## Al2Ti6PN in C2/m
r²SCAN+D3(BJ) results
volume: 15.0 Å³/atom

## Au2Ag2Ga in C2/c
HSE06 results
volume: 17.3 Å³/atom

## La2BaSe3 in P-3m1
r²SCAN results
volume: 30.7 Å³/atom

## chalcopyrite CdSiAs2
HSE06 results
volume: 23.9 Å³/atom

## Ru10SiGe in C2/m
PET-MAD-S 1.6 (machine-learned potential) results
volume: 13.6 Å³/atom

## WTiO3 in C2/m
PBEsol results
volume: 10.4 Å³/atom

## GaInCu2Pt4 in I4/mmm
PET-OMat-S (machine-learned potential) results
volume: 15.1 Å³/atom

## In6AuNiCoPd in Pm
PET-OMat-S (machine-learned potential) results
volume: 20.0 Å³/atom

## RhMo2Ta3 in Cmmm
r²SCAN results
volume: 16.3 Å³/atom

## Ni2RhSc3 in P4/mmm
r²SCAN+rVV10 results
volume: 15.8 Å³/atom

## Hg4Zn4TeSSe6 in Pm
HISS results
volume: 26.0 Å³/atom

## PtSn2Se4S2 in C2/m
r²SCAN+D3(BJ) results
volume: 23.9 Å³/atom

## Nb2VSi2 in P4/mbm
PBEsol results
volume: 14.7 Å³/atom

## Mg2AlSbO6 in R3
r²SCAN results
volume: 10.0 Å³/atom

## AlGeO3 in P-31m
r²SCAN results
volume: 11.6 Å³/atom

## Ru6TiTa in Pmm2
PBEsol results
volume: 14.1 Å³/atom

## Sr2Te5Se in Cmm2
r²SCAN+rVV10 results
volume: 32.1 Å³/atom

## Ta2Hf2CN3 in P-3m1
PET-OMat-S (machine-learned potential) results
volume: 11.3 Å³/atom

## Al4Pd2Fe in R-3m
r²SCAN results
volume: 14.6 Å³/atom

## Sn2NbBa3O9 in P-3m1
PBEsol results
volume: 14.5 Å³/atom

## Sn2AuPdLa in P21/m
PET-OMat-S (machine-learned potential) results
volume: 24.0 Å³/atom

## InNaSe2 in R-3m
r²SCAN results
volume: 24.1 Å³/atom
measured: volume 23.79 Å³/atom (diffraction)

## Ca8Pd3Au3Zn2 in Fmm2
r²SCAN results
volume: 24.8 Å³/atom

## Ga3InPd8Sr4 in Fmm2
PET-OMat-S (machine-learned potential) results
volume: 23.1 Å³/atom